Computed values

DFT (r2SCAN) gives BiLaSr (No. 44) a density of 6.570 g/cm³, a mean distance to the nearest neighbour of 3.407 Å, a lattice constant a of 4.883 Å, a lattice constant b of 4.980 Å, a lattice constant c of 18.10 Å and a mean distance from Sr to its 5 nearest neighbours of 3.508 Å.
PET-OMAD-S (machine-learned potential) predicts that Sr2ZnN2 (I4/mmm) has a mean lattice thermal conductivity at 300 K of 5.188 W/(m K), a lattice thermal conductivity across the c axis at 300 K of 4.551 W/(m K), a lattice thermal conductivity along the c axis at 300 K of 6.462 W/(m K) and a mean lattice thermal conductivity at 300 K with a single isotope of each element of 5.298 W/(m K).
AM05 gives ordered Ga0.25Al0.75N (No. 121) (-3% biaxial strain in the (100) plane) (remark: doubtful) a mean electron mass of 0.38 electron masses.
DFT (PBEsol) gives ScAl2N3 (I-4m2) (-0.5% uniaxial strain along [110]) a mean transverse strain of 0.196 %.
In experiments on CuGaS2 (I-42d), the volume is 18.75 Å³/atom (diffraction). BLYP predicts that CuGaS2 (No. 156) has a volume of 19.0 Å³ per atom.
DFT (PBEsol) predicts that Cd4Se3S (P-43m) has a bulk modulus of 54 GPa.
PET-OMAD-S (machine-learned potential) gives RbH (Fm-3m) (on the lattice of KH) (remark: without LO-TO splitting) a top optical phonon of 535 cm⁻¹.
When KBr (Fm-3m) is measured, the band gap is 7.5 eV (NaCl structure, approximate value). PBE+D4 predicts that rock-salt KBr (Fm-3m) has a calculated band gap of 4.36 eV.